* Li2GeO3 (space group Cc): GGA-PBEsol volume per atom 11 A^3/atom [experiment: Li2GeO3 (Cmc21): volume = 10.66 Å³/atom (diffraction)]
* Cs3NbO4 (space group Imm2), +0.75% biaxial strain in the (001) plane: PET-OMAD-S (machine-learned potential) volume per atom 26 A^3/atom